Simulation summary

Compound; Space group; measured; Method; Volume [Å³ per atom]
lutetium carbodiimide; R-3c; volume 15.13 Å³/atom (293 K, diffraction); r²SCAN; 15.2
LiGeBO4; I-4; volume 9.99 Å³/atom (diffraction); r²SCAN; 10.0